{"compound": "C11b FeAl2", "method": "r2SCAN meta-GGA", "maximum magnetic moment on an individual atom [μB]": 0.91, "saturation magnetization [T]": 0.00, "magnitude of the spin polarisation P at the Fermi energy [%]": 0.00, "E(lowest non-FM order) − E(FM) [meV per magnetic atom]": -18}
{"compound": "Sc6Sn2O", "space_group": "P-3m1", "method": "r2SCAN meta-GGA", "remark": "the magnetic order is undecided", "maximum magnetic moment on an individual atom [μB]": 0.36, "saturation magnetization [T]": 0.32, "magnitude of the spin polarisation P at the Fermi energy [%]": 1, "E(lowest non-FM order) − E(FM) [meV per magnetic atom]": 4}
{"compound": "kagome Fe3Sn2", "space_group": "R-3m", "method": "r2SCAN meta-GGA", "maximum magnetic moment on an individual atom [μB]": 2.64, "saturation magnetization [T]": 1.04, "magnitude of the spin polarisation P at the Fermi energy [%]": 23, "E(lowest non-FM order) − E(FM) [meV per magnetic atom]": 10, "experiment": "ordered moment 2.1 μB (single crystal, for Fe, 5 K, saturation magnetization per Fe), net moment 1.26 μB/atom (roughly, at 5 K, by magnetometry, on a single crystal)"}
{"compound": "quaternary Heusler MnCoNiSn", "space_group": "F-43m", "method": "r2SCAN meta-GGA", "maximum magnetic moment on an individual atom [μB]": 3.80, "saturation magnetization [T]": 1.26, "magnitude of the spin polarisation P at the Fermi energy [%]": 48, "E(lowest non-FM order) − E(FM) [meV per magnetic atom]": 104, "experiment": "saturation moment per atom 1.2 μB (5 K, magnetisation isotherm to 50 kOe)"}
{"compound": "C16 Zr2Fe", "method": "r2SCAN meta-GGA", "maximum magnetic moment on an individual atom [μB]": 2.26, "saturation magnetization [T]": 0.32, "magnitude of the spin polarisation P at the Fermi energy [%]": 29, "E(lowest non-FM order) − E(FM) [meV per magnetic atom]": 16}
{"compound": "V2MnSi6", "space_group": "C222", "method": "r2SCAN meta-GGA", "maximum magnetic moment on an individual atom [μB]": 1.18, "saturation magnetization [T]": 0.10, "magnitude of the spin polarisation P at the Fermi energy [%]": 83, "E(lowest non-FM order) − E(FM) [meV per magnetic atom]": 19}
{"compound": "FeCo2Ge3", "space_group": "Cmmm", "method": "r2SCAN meta-GGA", "maximum magnetic moment on an individual atom [μB]": 2.59, "saturation magnetization [T]": 0.00, "magnitude of the spin polarisation P at the Fermi energy [%]": 0.00, "E(lowest non-FM order) − E(FM) [meV per magnetic atom]": -16}
{"compound": "Ta2Ni9Cu", "space_group": "P4/mmm", "method": "r2SCAN meta-GGA", "remark": "the magnetic order is undecided", "maximum magnetic moment on an individual atom [μB]": 0.31, "saturation magnetization [T]": 0.04, "magnitude of the spin polarisation P at the Fermi energy [%]": 55, "E(lowest non-FM order) − E(FM) [meV per magnetic atom]": 0.0}